Calculated properties

Rb3Ti3O(PO4)3(P2O7) [Pca21] by revPBE+D3 => atomic volume 14.1 A^3/atom
Li2In2SiS6 [Cc] by rev-vdW-DF2 => atomic volume 21.9 A^3/atom; vs lab value: volume = 21.87 Å³/atom (296 K, diffraction)
cubic BaF2 [Fm-3m] by PET-OMat (a learned potential that was trained on PBE), at its own relaxed structure and not DFT's => atomic volume 20.6 A^3/atom; vs lab value: volume = 19.86 Å³/atom (diffraction)
chalcopyrite AgGaSe2 [I-42d] by r²SCAN+rVV10 => atomic volume 24.5 A^3/atom; vs lab value: volume = 24.26 Å³/atom (diffraction)
beryl (Be3Al2Si6O18) by PBE+D3 => atomic volume 11.8 A^3/atom; vs lab value: volume = 11.64 Å³/atom (diffraction)
K2SiO3 [P21/c] by rVV10 => atomic volume 16.8 A^3/atom; vs lab value: volume = 16.80 Å³/atom (diffraction)
zinc-blende GaAs [F-43m] by r²SCAN+D3 => atomic volume 22.4 A^3/atom; vs lab value: volume = 22.59 Å³/atom (diffraction)
Ba2YCu4O8 [Cmmm] by PBE+D3 => atomic volume 13.4 A^3/atom; vs lab value: volume = 13.47 Å³/atom (diffraction)